DFT-PBEsol predicts that BaMn2O5Y in P4/mmm (ε_[001] = -1.2%, uniaxial) (remark: not the ground state) has a density of states within about 0.2 eV of the Fermi energy of 0.301 states/eV per atom, a spin polarization near the Fermi level of -1.63 %, a maximum spin magnetic moment on a single atom of 3.350 μ_B, a total energy per atom referenced to zero strain of 0.134 meV atom⁻¹ and a stress along the uniaxial loading direction (positive for tension) of -0.378 GPa. As measured, unstrained BaMn2O5Y (P4/nmm) has an ordered moment of 3.91 μB (for Mn, powder neutron diffraction).
DFT-r2SCAN predicts that CuO3W in Pm-3m has a density of states within about 0.2 eV of the Fermi energy of 0.224 states/eV per atom.
DFT (LDA) predicts that Pb2Se3Te3Zr2 in Amm2 (remark: doubtful: the k-mesh, or the interpolation on it, may be too coarse) has a density of states within about 0.2 eV of the Fermi energy of 0.246 states/eV per atom.
PW91 gives ScCoO3 in P63/mmc (at 3 GPa) a density of states within about 0.2 eV of the Fermi energy of 0.480 states/eV per atom, a spin polarization near the Fermi level of -79.53 % and a maximum spin magnetic moment on a single atom of 1.442 μ_B.